First-principles data

formula & space group & case & experiment & theory & remark & result \\
\hline
gaseous Y(tBu)Cl2 & - & name: (tert-butyl)dichloroyttrium & - & ωB97M-V//ωB97X-D3(BJ) & not checked against measurements & first vertical ionization energy 8.06 eV; adiabatic ionization energy 7.28 eV; vertical electron affinity EA_v 0.62 eV; adiabatic electron affinity (AEA) 1.01 eV; vertical detachment energy of the anion 1.16 eV \\
formation of [Ni(C2H7NO)(H2O)4]²⁺ from [Ni(H2O)6]²⁺ and C2H7NO with release of 2 H2O in aqueous solution & - & ligand, in any protonation state: ethanolamine & - & LC-ωPBE-D3(BJ)/SMD//B3LYP-D4 with no outer waters & the same calculation in ωB97M-V/SMD missed its lab check; the method's mean absolute error on like measurements is 8.8 log units & log10 of the stability constant at 25 °C 10.2 \\
a-In–Ga–Zn–O with cation ratio In:Ga:Zn = 2:1:1 & - & O atom (bonded to 2 In and 2 Zn at 1.98 to 2.15 Å), defect-free, quenched sample 2 & - & HSE06 on r2SCAN geometries & such values missed their lab check; a learned potential made the glass & ¹⁷O QCC (C_Q) -1.55 MHz \\
clean TiN(100) surface & - & surface Ti atom (bonded to 5 N, and to O of the adsorbate; 0.1 Å below the adsorbate-free surface's top heavy atom; one of 2 alike) beside the adsorbed product of the step Ru(dmbd)(CO)3 → Ru(dmbd)(CO)2* + CO* (dmbd = 2,3-dimethylbutadiene), coverage 0.86 per nm² & - & r2SCAN+rVV10 & the product may have lower forms & shortest Ti–N bond length 2.06 angstrom; largest bonded Ti–N distance 2.12 angstrom; surface–adsorbate Ti–O bond length 2.24 angstrom \\
solid Hf(C15H27NSi)(C5H5)(Me) (C15H27NSi has SMILES Cc1c(C)c(C)[c-]([Si](C)(C)[N-]C(C)(C)C)c1C) & - & molecular crystal, space group Pna21, 4 formula units per primitive cell, hypothetical packing copied from the Zr analogue, an ordered model of a disordered crystal & - & r2SCAN-D4//rev-vdW-DF2 & the same calculation in rev-vdW-DF2 missed its lab check on differences between like compounds & E_sub (no ZPE or thermal corrections) 106.9 kJ/mol; estimated sublimation enthalpy ΔH_sub at 298 K (static ΔE_sub − 2RT) 102.0 kJ/mol; D4 vdW part of the vibrationless sublimation energy 77.2 kJ/mol \\
SnO2 (P42/mnm) with a substitutional bromine concentration of 1.1×10²¹ cm⁻³ (2.08% of the oxygen positions) & - & periodic array of neutral dopants, at the undoped r2SCAN lattice, site symmetry m, no spin-orbit coupling & - & LAK on r2SCAN geometries & not checked against measurements; another form is close in energy, and other methods may prefer it & host-core-aligned shift of the valence band maximum (VBM) with doping -0.030 eV; valence-band-edge spectral weight after doping 89 %; percentage contribution of bromine to the valence band maximum (VBM) 1.9 %; EC(doped) − EC(undoped) with the host cores aligned -0.005 eV; unfolded spectral weight of the conduction band minimum 98 %; Br character of the CBM 1.2 % \\
hydrogenated amorphous silicon carbide (SiC:H) with 42% H (modelled as Si40C44H60) & - & one He atom, at one cell's lowest site, centred 2.89 Å from the nearest atom of the undisturbed glass, closest contact He to H 2.89 Å, at rest & - & r2SCAN+rVV10 & the glass is a bond-switching model & net charge on the He atom by Bader partitioning -0.01 e; greatest distance moved by any atom of the glass 0.01 angstrom; glass-network distortion energy ΔE_dist 0.00 eV \\
the gas-phase dissociative electron attachment e⁻ + InH2(NMe3) → InH(NMe3)⁻ (as loosely held pieces) + H & - & - & - & r2SCAN-D4//ωB97X-D3(BJ) & not checked against measurements & thermodynamic threshold (T = 0 K) 1.74 eV \\
W replacing In, plus added H, near the interface of an amorphous Al2O3 layer on amorphous In3GaZn2O8 & - & 2.5 Å into the amorphous In3GaZn2O8 from interface 1 & - & r²SCAN & one site in one model; not checked against measurements & hydrogen binding energy (positive when bound, relative to the free atom) for a charge-conserving reaction at q = +3 2.36 eV \\
gas-phase dissociation SiCl3(NH3)⁻ (in loosely held pieces) → SiCl2(NH3)⁻ (as loosely held pieces) + Cl & - & - & - & ωB97M-V//ωB97X-D3(BJ) & not checked against measurements & E_diss at 0 K 4.66 eV \\
reaction Rh(MeCp)(chd)* + H* → Rh(chd)* + MeCpH* on Rh(111) & - & MeCpH: 1-methylcyclopentadiene, chd: 1,3-cyclohexadiene & - & optB88-vdW//rev-vdW-DF2 & the same calculation in rev-vdW-DF2 missed its lab check; the saddle is only one stage's, and another may be higher; DFT didn't follow the whole path; the saddle is mainly another motion than the bond's breaking & Ea relative to separately adsorbed reactants 0.83 eV \\
anatase titanium dioxide & - & H_i–N_O center, in its lowest form at each charge & - & HSE06 & not checked against measurements & hydrostatic strain-induced shift in formation energy for charge state q = 0 at ΔV/V = -1.5% 45 meV; hydrostatic strain-induced shift in formation energy for charge state q = 0 at ΔV/V = +1.5% -46 meV; formation energy at -2% (001) biaxial strain relative to the unstrained crystal, q = 0 60 meV; formation energy at +2% (001) biaxial strain relative to the unstrained crystal, q = 0 -84 meV; E_form(ε = -1%) − E_form(ε = 0), uniaxial σ ∥ [100], q = 0, lowest-energy orientation -3 meV; E_form(ε = +1%) − E_form(ε = 0), uniaxial σ ∥ [100], q = 0, lowest-energy orientation -34 meV \\
WF6 on a Ge(100)-(2×1) slab whose dimer atoms each carry one H & - & coverage 0.78 per nm², intact & - & RPBE-D3//r2SCAN+rVV10 & not checked against measurements; the gap nearly closes, so it's sensitive to the cell and method & energy of adsorption, negative when adsorption is favorable -0.39 eV \\
Ru(CH2CHCHCH2)(PhEt) adsorbed on Ru(10-15) & - & PhEt: ethylbenzene & - & RPBE//rev-vdW-DF2 & the same calculation in rev-vdW-DF2 missed its lab check & Ead (negative = bound) -1.76 eV; E_f [reference phases: Ru(s), CH4(g), H2(g)] 12.86 eV \\
clean W(110) & - & inhibitor layer of octylphosphonic acid (bound by OctPO3H2 → PC8H18O3* + ½ H2), 1.48 nm² cell & - & RPBE//r2SCAN+rVV10 & r2SCAN+rVV10 missed its lab check on layers' densities and losses & reaction energy per added molecule from 4 to 4.7 per nm² 1.23 eV \\
Gd-doped polar orthorhombic HfO2 (Pca2₁) with Gd on 12.5% of cation sites and charge-compensating vacancies on 3.12% of O sites & - & (111) film at +2% biaxial strain, one quasi-random Hf28Gd4O62 cell, single domain, axis 1 the long one and 3 along the polarization as counted from fluorite & - & r2SCAN+rVV10 & not checked against measurements & piezoelectric modulus e31 -1.25 C/m2; piezoelectric modulus e32 -1.60 C/m2; piezoelectric modulus e15 -0.12 C/m2; piezoelectric modulus e24 1.09 C/m2 \\
MoHF5 → MoF5 + H (gas phase) & - & - & - & PBE0-D3(BJ)//ωB97X-D3(BJ) & not checked against measurements & bond cleavage energy at 0 K 1.08 eV \\
gas-phase ligand-exchange reaction IrF6 + Al(CH3)2Cl → IrClF5 + Al(CH3)2F & - & - & - & ωB97X-D3(BJ) & - & ΔSr(T = 298 K, P = 1 bar) 18.4 J/(mol K); vibrational zero-point term in ΔrH -1.3 kJ/mol \\
wurtzite AlN alloyed with Ca and Zr at 8.33% and 8.33% of the cation sites, respectively & - & stress-free, one quasi-random Al40Ca4Zr4N48 cell, lowest unconstrained path found for polarization reversal in 48 formula units & - & LDA & not checked against measurements & polarization reversal barrier 70.9 meV per formula unit \\
a-In–Ga–Zn–O with cation ratio In:Ga:Zn = 1:3:6 & - & Ga atom (neighbours O at 1.82, 1.87, 1.92 and 2.06 Å; H at 1.71 Å; nearest metal Zn at 2.92 Å; 1.71 Å from the defect) at interstitial H (charge -1; as H on metal; nearest metals Ga at 1.7 Å, Zn at 1.8 Å, Ga at 2.2 Å, Ga at 2.6 Å and In at 3.5 Å) & - & LAK on r2SCAN geometries & such values missed their lab check; a learned potential made the glass; usually not the lowest form at this charge & ⁷¹Ga quadrupolar coupling constant C_Q 13.5 MHz; ηQ 0.84 \\
the gas-phase dissociation MoH3⁺ (rearranged) → MoH2⁺ (rearranged) + H & - & - & - & ωB97M-V//ωB97X-D3(BJ) & not checked against measurements & E_diss at 0 K 1.95 eV \\
otherwise H-covered Si(001)-2×1 & - & reaction GeCl4(g) → GeCl3* + Cl* (dissociative adsorption; GeCl3 goes to the Si atom and Cl to the Ge atom) at neighbouring atoms of two dimers in one row (bare Si and bare Ge), 2.36 nm² cell & - & transition-state theory on HSE06-D3(BJ)//r2SCAN+rVV10 & r2SCAN+rVV10 missed its lab check on barriers; a lower path may exist & lg(r/s⁻¹) per free surface site, gas → TS, 1 Torr, 400 °C 3.6; lg(r/s⁻¹) per free surface site, gas → TS, 1 Torr, 600 °C 3.3; lg(r/s⁻¹) per free surface site, gas → TS, 1 Torr, 800 °C 3.1; lg(r/s⁻¹) per free surface site, gas → TS, 1 Torr, 1000 °C 3.0; base-10 logarithm of the rate constant (s⁻¹) at 400 °C, with the adsorbed state as the initial state 10.8; base-10 logarithm of the rate constant (s⁻¹) at 600 °C, with the adsorbed state as the initial state 11.2 \\
gaseous GeCl2(OH)2 & - & name: dichlorodihydroxygermane & - & ωB97M-V//ωB97X-D3(BJ) & - & Cl 3p character of the vertically ionized orbital 93 %; O 2p character of the vertically ionized orbital 7 %; rms radius of the hole orbital for vertical ionization 2.1 angstrom \\
gaseous RuI2 & - & - & - & r2SCAN-D4//PBE0-D3(BJ) & spin-orbit coupling is treated only roughly & energy of the broken-symmetry triplet relative to the quintet 65.9 kJ/mol \\
amorphous indium-gallium oxide (3:1 In:Ga) & - & O atom (neighbours Ga at 1.84 Å (which has 4 O), In at 2.11 Å (5 O), In at 2.21 Å (6 O); 2.57 Å from the defect) at an O vacancy (charge 0; the missing O was bonded to 2 In and 2 Ga; nearest metals Ga at 1.8 Å, In at 1.9 Å, Ga at 2.2 Å, In at 2.7 Å and Ga at 3.3 Å) & - & r²SCAN & such values missed their lab check; a learned potential made the glass; it may ionize in a larger cell & ¹⁷O QCC (C_Q) 5.26 MHz; ηQ 0.14 \\
silicon (Si) & - & Ga_Si–B_Si center, charge -1, spin 1/2, about C3v symmetry, nucleus: Si with 1 B at 2.05 Å and 3 Si at 2.39 to 2.40 Å, 2.05 Å from the atom with the most spin, mean of 3 alike & - & r2SCAN on HSE06 geometries & probably depends on the cell's size & spin density integrated over the atom's Voronoi cell 0.011 electrons \\
wurtzite Al0.75Sc0.25N alloyed with Ca and Zr at 4.17% and 4.17% of the cation sites, respectively & - & stress-free, one quasi-random Al32Sc12Zr2Ca2N48 cell, single domain & - & LDA & not checked against measurements & elastic modulus C11 295 GPa; elastic modulus C12 155 GPa; elastic modulus C13 136 GPa; elastic modulus C33 207 GPa; elastic modulus C44 94 GPa \\
amorphous In-Ga-Zn oxide (In:Ga:Zn = 2:3:1) & - & H atom (of a hydroxyl; nearest O at 0.990 and 1.62 Å; its O has Ga at 1.86 Å (which has 4 O), Ga at 2.18 Å (5 O)) at interstitial H (charge -1; as a hydroxyl; nearest metals Ga at 2.5 Å, Ga at 2.6 Å, Ga at 2.6 Å, In at 2.9 Å and In at 2.9 Å) & - & LAK on r2SCAN geometries & such values missed their lab check, which had only other elements; a learned potential made the glass; it may ionize in a larger cell; metals trap two of the electrons, and in HSE06 such forms are almost never as stable as charge +1 & nuclear quadrupole coupling constant C_Q of ²H 0.210 MHz; ηQ 0.05 \\
formation of 2 OH* from H2O* and O* on the Al-terminated (110) facet of Al3Ti & - & - & - & rev-vdW-DF2 & - & O–H distance in the transition state, breaking bond 1.32 angstrom; H-O separation at the saddle point for the nascent bond 1.17 angstrom; ν‡ (magnitude of the imaginary frequency, fixed slab) 635 cm⁻¹; q_Bader(ads) at the TS -1.79 e; ZPE difference between transition state and initial state -0.11 eV \\
orthorhombic ZrSn2 & Fddd & axes a < b < c & a = 5.643, b = 9.574, c = 9.927 Å (C54 (TiSi2 type), powder XRD, on the paper's own axes) & r²SCAN & - & a-axis length 5.686 angstrom; unit-cell parameter b 9.662 angstrom; c lattice constant 9.961 angstrom \\
cubic molybdenum (Mo) & Im-3m & substitutional Ta on the Mo site at the 1/2⟨111⟩ 71° mixed dislocation, Burgers vector 1/2⟨111⟩, line along ⟨111⟩, glide plane (110), one defect per 8.1 Å of line & - & GGA-PBEsol & - & Ta nearest-neighbour distance at the dislocation core 2.72 angstrom; q_Löwdin(Ta) at the dislocation core 0.08 e; distance r from the core center, most stable site 2.4 angstrom; excess Voronoi volume of the lowest-energy site, evaluated in the undecorated dislocation core 12.4 % \\
a-In–Ga–Zn–O with cation ratio In:Ga:Zn = 4:1:1 & - & In atom (with a share of the trapped electrons; neighbours O at 2.15, 2.21, 2.24 and 2.35 Å; nearest metal Ga at 2.71 Å; 4.44 Å from the defect) at an O vacancy holding one H (charge -1; as H on metal; the missing O was bonded to 2 In and 2 Ga; nearest metals Ga at 1.8 Å, Ga at 2.2 Å, In at 2.3 Å, In at 2.3 Å and Ga at 3.4 Å) & - & r2SCAN ΔSCF & not checked against measurements; a learned potential made the glass; the structure isn't a minimum in HSE06; it may ionize in a larger cell; metals trap two of the electrons, and in HSE06 such forms are almost never as stable as charge +1; without the cell's charged background, about 0.2 eV higher per unit of positive charge & In 3d XPS binding energy shift vs. the mean over In atoms in the defect-free film -0.27 eV \\